Computed values

Molybdenum incorporated on the vanadium sublattice in tetragonal VIr (site fraction 1/16) was studied in HSE06, where its density of states within about 0.4 eV of the Fermi level equals 0.673 states/eV per atom.

Within vdW-DF2, the (110) surface plane of Hf2Zr3N5 (I4/mmm) (9.1 Å thick layer) is found to have a density of states within about 0.2 eV of the Fermi level of 0.467 states/eV per atom.

An atomically thin sheet of LiAlP2S6 (C2/c) (1L) was studied in mBEEF, where its electron affinity equals 3.5 eV.

Gallium incorporated on the tin sublattice (site 1 of 2) in Sn2Ge9Si (P3m1) (site fraction 1/8) was studied in PBEsol (remark: doubtful: the moment doesn't fit the electron count, so bands are partly filled on this k-mesh), where its net spin moment of the cell equals 0.524 μB and its largest spin moment on one atom equals 0.024 μB.

The (10-10) surface plane of MgAu2Ga (P63/mmc) (11.4 Å thick layer) was studied in PBEsol, where its work function equals 4.3 eV.

ReAl12 (Im-3) was studied in HSE12s, where its calculated band gap equals 0.0 eV.

In5AlAs6 (P31m) was studied in HSE06, where its lattice constant a equals 7.374 Å, its lattice constant c equals 6.991 Å, its density equals 5.300 g/cm³, its mean distance to the nearest neighbour equals 2.565 Å and its shortest distance between two atoms equals 2.475 Å.

The (110) surface plane of Sc2Au3Ag (P4mm) (7.4 Å thick layer) was studied in HSE06, where its density of states within about 0.2 eV of the Fermi level equals 0.521 states/eV per atom.

Neutral interstitial uranium in UCd2O5 (C2/c) (32-atom supercell, referenced to the pure elements) was studied in MACE-MPA-0 (machine-learned potential), where its defect formation energy equals -3.6 eV.

The (110) surface of Tl2Pb2Se3 (C2/m) (4.1 Å film) was studied in HISS, where its calculated band gap equals 2.0 eV.

A neutral missing phosphorus atom (site 2 of 2) in Ga7P2AsSb4 (R3m) (42-atom supercell, referenced to the pure elements) was studied in r2SCAN+SOC (remark: doubtful: it includes the strain energy of another functional's geometry), where its defect formation energy equals 2.5 eV.

A neutral missing lanthanum atom (3-fold site) in La8Ge5Sb (I-4) (28-atom supercell, referenced to the pure elements) was studied in PBEsol, where its defect formation energy equals 2.9 eV.

Within LDA, a neutral missing tin atom (5-fold site) in SnCl2 (C2/m) (in the chlorine-rich limit, using a cell of 27 atoms) (remark: doubtful: it includes the strain energy of another functional's geometry) is found to have a defect formation energy of -1.8 eV.

Within HSE06, Mg2ScCu (C2/m) is found to have a density of states within about 0.4 eV of the Fermi level of 0.552 states/eV per atom.

ScTiVIr2 (I-4m2) was studied in r2SCAN, where its volume equals 18 Å³ per atom.

Within PBEsol, the (100) surface plane of YScIn2N4 (I-4m2) (9.4 Å thick layer) is found to have an electron affinity of 3.1 eV.

Within vdW-DF2, a neutral missing zinc atom (8-fold site) in Pd4Zn2SnGe (P4/mmm) (supercell size: 32 atoms) is found to have a density of states within about 0.4 eV of the Fermi level of 0.432 states/eV per atom.

Si3GeC2 (Cmc21) was studied in r2SCAN, where its volume equals 13 Å³ per atom.

The (010) surface plane of SrPd2Al (Pmmn) (13.8 Å thick layer) was studied in HSE06 (remark: doubtful: it includes the strain energy of another functional's geometry), where its surface energy equals 1.0 J/m².

Sr2Ag6Sn (P-3m1) was studied in r2SCAN+D3(BJ)-ATM (remark: doubtful: it includes the strain energy of another functional's geometry), where its energy of formation equals -0.2 eV per atom.

The (11-20) surface plane of SrZnGa (P63/mmc) (4.5 Å thick layer) was studied in r2SCAN, where its mean distance to the nearest neighbour equals 2.707 Å, its distance between the film's outermost nuclei equals 2.373 Å and its shortest distance between two atoms equals 2.413 Å.

A sheet of WMoS2Se2 (C2/m) (1 layer) was studied in rVV10, where its cleavage energy equals 0.4 J/m².

The (100) surface plane of Mg2Cd3S3Se2 (Imm2) (4.2 Å thick layer) was studied in HISS, where its calculated smallest direct gap equals 3.482 eV.

Within PET-OMat-S (machine-learned potential), TmIn3 (Pm-3m) is found to have an energy of formation of -0.4 eV per atom.

Hf4SiP (P4/mcc) was studied in PBEsol, where its volume equals 18 Å³ per atom.

Within OFR2, K2Mg3SiP4 (C2) is found to have a calculated widest gap near the Fermi level of 1.383 eV and a calculated gap between filled and empty levels of 1.383 eV.

The (001) surface of VPd2NiGe2 (P21/m) (21.6 Å film) was studied in PBEsol, where its mean distance to the nearest neighbour equals 2.452 Å, its distance between the film's outermost nuclei equals 20.96 Å and its shortest distance between two atoms equals 2.354 Å.

Within HSEsol, the (010) surface plane of Fr2Tl3I5 (C2/m) (10.1 Å thick layer) is found to have a calculated band gap of 3.7 eV.

Within GW (G0W0 from r2SCAN), bromine incorporated on the oxygen sublattice (site 1 of 3) in Ag2BiO3 (Pnn2) (site fraction 1/12) is found to have a calculated widest gap near the Fermi level of 0.719 eV and a calculated gap between filled and empty levels of 0.702 eV. In the lab, undoped Ag2BiO3 (orthorhombic Pnn2) shows a band gap of 1.25 eV (ceramic, spectroscopic ellipsometry).

A neutral Ta-on-Hf antisite (site 2 of 3) in Hf5Ta2C7 (P-1) (28-atom cell, from the pure elements) was studied in r2SCAN+SOC (remark: doubtful: it includes the strain energy of another functional's geometry), where its defect formation energy equals 0.8 eV.

CoPdPt2Cu10 (Pm) was studied in MACE-MPA-0 (machine-learned potential), where its bulk modulus equals 156 GPa.

The (100) surface plane of Ga5P3As2 (Imm2) (7.8 Å thick layer) was studied in HSE06, where its calculated smallest direct gap equals 1.842 eV. Experimentally, GaP0.6As0.4 (alloy, F-43m) has a smallest direct gap of 2.16 eV (polycrystal, 1e+17 carriers per cm³, 300 K, electroreflectance).